Computed values

crystal	space group	system	observed	method	remark	result
PdSe	P42/mbc	-	-	BLYP	-	formation energy -0.31 eV per atom
scheelite-type CaMoO4	I41/a	-	shear modulus = 40 GPa, Young's modulus = 103 GPa, Poisson's ratio = 0.29, C11 = 144 GPa (single crystal, 293 K), C12 = 66.4 GPa (single crystal), C13 = 44.8 GPa (single crystal, 293 K)	r²SCANh	-	polycrystalline shear modulus G 41.9 GPa; polycrystalline Young's modulus E 108 GPa; polycrystalline Poisson's ratio ν 0.290; elastic stiffness constant C11 155 GPa; elastic stiffness constant C12 66.2 GPa; elastic stiffness constant C13 50.4 GPa
A15 Cr3Ir	-	-	volume = 12.71 Å³/atom (diffraction)	HSEsol	-	volume per atom 13.7 Å3/atom
Na2CdSnS4	C2, no. 5	-	-	r²SCAN+rVV10	-	cohesive energy 3.36 eV per atom
NdIr2	Fd-3m, no. 227	-	formation enthalpy = -203 kJ/mol (give or take 0.016, by direct synthesis calorimetry)	PBE+D3	-	formation energy -0.68 eV per atom
Sr(NO3)2	Pa-3	-	volume = 13.23 Å³/atom (diffraction)	r²SCAN+D3	-	volume per atom 12.8 Å3/atom
monoclinic ZnWO4	-	-	bulk modulus = 145 GPa (wolframite)	HSE06, Reuss's bound, as under hydrostatic pressure	-	incompressibility 141 GPa
Ag2CrO4	Pnma	-	formation enthalpy = -731.74 kJ/mol (298 K)	vdW-DF2	-	formation energy -1.39 eV per atom
cubic ZnS	-	-	Debye temperature = 315 K (cubic, 300 K)	r²SCAN0	-	θD 366 K
rock salt RbBr	-	-	static permittivity = 5 (rock salt)	r²SCAN	-	εs 4.8
KTaO3	Pm-3m	-	refractive index = 2.229 (single crystal, at 633 nm)	PBE0	of the electrons alone, at long wavelengths	refr. index 2.12; refractive index anisotropy (Δn) 0.000
H4B2O4	P21/c, no. 14	-	-	revPBE	it relaxed far from the starting structure	cell length a 12.290 Å; b-axis length 7.836 Å; c 10.216 Å; lattice parameter β 140.59 degrees
α-CuSCN	-	-	volume = 16.53 Å³/atom (diffraction)	r²SCAN	-	volume per atom 16.1 Å3/atom
OsSb2	Pnnm	on the r2SCAN structure	-	r²SCAN0	-	calculated minimum direct energy gap 2.22 eV
Bi2Hg3S2Cl8	C2/m, no. 12	-	volume = 26.40 Å³/atom (293 K, diffraction)	PBEsol	-	volume per atom 26.4 Å3/atom
tetragonal Cd3P2	-	-	a = 8.764 Å (tetragonal)	revTPSS	-	cell length a 8.757 Å; c 12.277 Å
MnP-type PdGe	-	-	volume = 15.75 Å³/atom (diffraction)	rev-vdW-DF2	-	volume per atom 16.3 Å3/atom
portlandite Ca(OH)2	-	-	a = 3.589, c = 4.911 Å (diffraction)	vdW-DF2	-	cell length a 3.645 Å; c 5.002 Å
zinc blende InP	-	-	bulk modulus = 72.7 GPa	r²SCAN+D3	-	incompressibility 71 GPa
trigonal Se	-	-	static permittivity = 8.5 (trigonal)	r²SCAN+rVV10	-	εs 12.0
Cu4O3	I41/amd	-	a = 5.837, c = 9.932 Å (paramelaconite)	HSE06	-	cell length a 5.840 Å; c 9.865 Å
Na2In2GeSe6	Cc, no. 9	-	volume = 28.33 Å³/atom (293 K, diffraction)	PBE	-	volume per atom 30.5 Å3/atom
NdScO3	Pnma	-	volume = 12.91 Å³/atom (diffraction)	rVV10	-	volume per atom 13.3 Å3/atom
HgCl	I4/mmm, no. 139	-	a = 4.48, c = 10.906 Å	r²SCANh	-	cell length a 4.536 Å; c 11.021 Å
weissbergite (TlSbS2)	P-1	-	a = 6.123, b = 6.293, c = 11.838 Å (on the paper's own axes)	BEEF-vdW	-	cell length a 6.409 Å; b-axis length 7.080 Å; c 12.176 Å; α 104.59 degrees; lattice parameter β 96.69 degrees; interaxial angle gamma 108.91 degrees
AuI	P42/ncm	-	formation enthalpy = 0.8 kJ/mol, or 0.0041 eV/atom (298 K)	rev-vdW-DF2	-	formation energy 0.00 eV per atom
C40 TaSi2	P6422	-	-	revPBE	-	net magnetic moment μ 0.00 μB/atom
half-Heusler ZrCoSb	-	-	-	revPBE+D3	-	volume per atom 18.0 Å3/atom
rhombohedral Sb	R-3m, no. 166	-	cohesive energy = 63 kcal/mol (sublimation enthalpy at 298 K)	r²SCAN	-	cohesive energy 2.54 eV per atom
hercynite (FeAl2O4)	-	-	-	BEEF-vdW	-	calculated minimum direct energy gap 0.15 eV
MnAl2O4 spinel	Fd-3m	-	a = 8.258 Å (galaxite, spinel, 298 K, X-ray diffraction)	r²SCAN	-	cell length a 8.192 Å
eulytine-type Bi4Ge3O12	-	-	-	PBE+D3	-	incompressibility 56 GPa